First-principles data

[PBE] WSeTe, nanosheet: average DOS within approximately ±0.2 eV of the Fermi level = 0.267 states/eV per atom
[PBE] HgS (mercury sulfide) in P6₃mc: ρ_calc = 7.131 g/cc, mean NN distance = 2.599 Å, a-axis lattice constant = 4.248 Å, cell length c = 13.87 Å, mean distance between the mercury site and the 4 closest atoms = 2.601 Å [expt.: HgS (red, P3121): density 8.09 g/cm³ (298 K)]
[PBEsol] Fe₃NiB₄ in Imm2, -1.2% biaxial strain in the (010) plane: average DOS within approximately ±0.2 eV of the Fermi level = 0.543 states/eV per atom, near-E_F spin polarization = -54.05 %, largest local magnetic moment (spin contribution) = 1.277 μ_B, strain energy = 3.443 meV/atom, mean in-plane stress σ_∥ (positive = tensile) = -5.766 GPa
[LDA] Lu₂ScNb in Pmm2: ρ_calc = 9.056 g/cc, mean NN distance = 3.092 Å, a-axis lattice constant = 3.167 Å, unit cell dimension b = 5.005 Å, cell length c = 5.644 Å, mean distance between the lutetium site and the 12 closest atoms = 3.165 Å
[PBE] RbI (rubidium iodide) in P6₃/mmc, at 1 GPa, started as wurtzite: ρ_calc = 3.019 g/cc, mean NN distance = 3.533 Å, smallest separation between any rubidium atom and another atom = 3.533 Å [expt.: RbI (NaCl type, Fm-3m) at ambient pressure: density 3.55 g/cm³]
[r2SCAN] KCd₄P₃ in R-3m: cell volume per atom = 24.5 Å³ per atom [expt.: volume 24.20 Å³/atom (200 K, diffraction)]
[PET-OMat-S+D3(BJ) (machine-learned potential)] In2SeS in R3m, -1.5% uniaxial strain along [0001] (remark: without LO-TO splitting): top zone-centre optical mode = 260 cm^-1
[r2SCAN] Ba₂FeNbO₆ (barium iron niobate) in P4/mmm, spins alternating (110) planes: largest local magnetic moment (spin contribution) = 3.985 μ_B